beta-Si3N4 in P63/m, at 2.5 GPa by GFN1-xTB (tight binding) => mean atomic volume 11.2 A^3/atom; vs lab value: Si3N4 (P63/m) at ambient pressure: volume = 10.39 Å³/atom (200 K, diffraction)
ordered AgIn$_{0.5}$Ga$_{0.5}$S$_2$ in I$\bar{4}$, tetragonal by PET-MAD-S 1.6+D3(BJ) (machine-learned potential) => mean atomic volume 22.6 A^3/atom